DFT results

MnFe2Ni (P4/mmm, tetragonal), pressurized to 2.5 GPa | HSEsol | mean atomic volume: 12.3 Å³ per atom
Li2O (Fm-3m, cubic), -4.5% (110) biaxial strain | DFT-LDA | mean atomic volume: 7.0 Å³ per atom [measured: unstrained Li2O (Fm-3m): volume = 8.18 Å³/atom (diffraction)]
B3 AlAs, +1% (111) biaxial strain | r2SCAN+D4 | mean atomic volume: 23.0 Å³ per atom [measured: unstrained AlAs (F-43m): volume = 22.67 Å³/atom (diffraction)]
Sr2MnTeO6 (I4/m, tetragonal) | r2SCAN meta-GGA (remark: not the ground state) | mean atomic volume: 13.0 Å³ per atom
MnIr3 (P4/mmm), +1.5% biaxial strain in the (110) plane | DFT (PBEsol) (remark: not the ground state) | mean atomic volume: 13.7 Å³ per atom
Ba2GeO4 (Pnma, orthorhombic) | r2SCAN meta-GGA | mean atomic volume: 16.9 Å³ per atom
Ir6Zn3AlGa2 (Immm, orthorhombic) | SevenNet-l3i5 (machine-learned potential) | mean atomic volume: 14.0 Å³ per atom
NaAgIn2S2Te2 (C2, monoclinic) | DFT (PBEsol) | mean atomic volume: 29.0 Å³ per atom
Rb2TeO3 (P321, trigonal) | DFT (PBEsol) | mean atomic volume: 22.6 Å³ per atom [measured: Rb2TeO3 (C2/m): volume = 22.73 Å³/atom (diffraction)]
Cs2CaCl2I2 (I4/mmm, tetragonal), +1.5% uniaxial strain parallel to [100] | MACE-MPA-0 (machine-learned potential) | mean atomic volume: 42.5 Å³ per atom
NaAlSnS4 (I-4, tetragonal) | r2SCAN+SOC | mean atomic volume: 25.9 Å³ per atom
Cs2CoS2F (P-3m1, trigonal), +1.5% uniaxial strain parallel to [0001] | r2SCAN+rVV10 | mean atomic volume: 21.9 Å³ per atom
ScV3N4 (Cmmm, orthorhombic) | PET-OMat-S (machine-learned potential) | mean atomic volume: 9.4 Å³ per atom
AlSiS3 (C2/m, monoclinic) | r2SCAN+D3(BJ) | mean atomic volume: 20.4 Å³ per atom
chi-WCo3, +3% (10-10) biaxial strain | BEEF-vdW | mean atomic volume: 12.1 Å³ per atom [measured: unstrained WCo3 (P63/mmc): volume = 11.69 Å³/atom (diffraction)]
BaWAs3 (C2/m, monoclinic), pressurized to 3 GPa | DFT (PBEsol) | mean atomic volume: 26.2 Å³ per atom
InGa2AlP4 (P-42m, tetragonal), -0.5% (001) biaxial strain | GFN1-xTB (tight binding) | mean atomic volume: 22.7 Å³ per atom
ordered Sr0.8Ca0.2Te (I4/mmm, tetragonal) | r2SCAN meta-GGA | mean atomic volume: 36.7 Å³ per atom
η-AuSn4 (Ccce, orthorhombic), -0.8% uniaxial strain parallel to [100] | DFT (PBEsol) | mean atomic volume: 24.8 Å³ per atom [measured: unstrained AuSn4 (Aea2): volume = 24.84 Å³/atom (diffraction)]
LaAg2In (Fm-3m) | DFT (PBEsol) | mean atomic volume: 22.4 Å³ per atom [measured: volume = 22.90 Å³/atom (diffraction)]
CdZn4Se4Te (R3m, rhombohedral), pressurized to 2 GPa | r2SCANh+SOC | mean atomic volume: 24.1 Å³ per atom
K2Cu2SeS (C2/m) | DFT (PBEsol) | mean atomic volume: 22.3 Å³ per atom
HfNiRhIn (F-43m, cubic) | HISS | mean atomic volume: 15.9 Å³ per atom
PdInSn (F-43m, cubic) | rev-vdW-DF2 | mean atomic volume: 22.4 Å³ per atom